LiSbS2 [Pnma], (0 1 5) surface
functional: r²SCAN+D4
surface energy: 0.38 J/m²

caesium tetrachlorogallate [Pnma]
functional: TASK
calculated excess of the least direct gap over the band gap in TASK: 0.00 eV

CdBi2O6 [P321]
functional: r2SCAN
volume: 13.9 Å³ per atom
lab value: volume = 13.93 Å³/atom (diffraction)

Y6O6C2N4Se [P-3m1]
functional: r2SCAN
calculated band gap: 2.69 eV

mercury hydroxyfluoride [P212121]
functional: r²SCAN+rVV10
density: 7.93 g/cm³
energy above competing phases: -13 meV/atom
cohesive energy: 2.87 eV/atom

Pd7IrNi2 [P4/mmm]
functional: r2SCAN
volume: 14.0 Å³ per atom

W4Ti14B4C17 [P-3m1]
functional: r2SCAN
net magnetic moment: 0.00 μB per atom

NaFe4Pt2 [P42/mnm], (210) surface
functional: r2SCAN
surface energy: 1.40 J/m²